Crystal & Functional & Calculated E$_{gap}$ [eV] & expt. \\
\hline
stannite-type copper cadmium tin selenide & DFT (r2SCAN) & 0.0 & band gap 0.98 eV \\